## WC-type niobium mononitride
DFT (PBEsol) results
average DOS within approximately ±0.2 eV of the Fermi level: 0.118 states/eV per atom

## MoW3S4Se4 [Pm, No. 6], under uniaxial strain of +0.75% in the [010] direction
GFN1-xTB (tight binding) results
V/N: 18.1 Å³/atom

## thorium monoantimonide [Pm-3m, No. 221]
r2SCAN+D3(BJ)-ATM results
V/N: 28.5 Å³/atom
lab value: ThSb (Fm-3m): volume 31.52 Å³/atom (diffraction)

## GaZn2Ni3 [P4/mmm, No. 123]
r2SCAN meta-GGA results
average DOS within approximately ±0.2 eV of the Fermi level: 0.490 states/eV per atom

## SnGeBi4Te8, two-dimensional structure, under an in-plane biaxial strain of +3.6%
HSE06@PBE results
computed band gap: 0.79 eV

## MoTi5C6 [C2/m, No. 12]
DFT-LDA results
average DOS within approximately ±0.4 eV of the Fermi level: 0.285 states/eV per atom

## Ga4Fe2WCrGe4 [I-42m, No. 121]
r2SCAN meta-GGA results
average DOS within approximately ±0.4 eV of the Fermi level: 0.346 states/eV per atom
spin polarization near the Fermi level: -23.02 %
largest atomic spin magnetic moment: 2.215 μB

## MoTiSTe3 [P3m1]
PBE+D3(BJ) results
remark: doubtful
c: 13.03 Å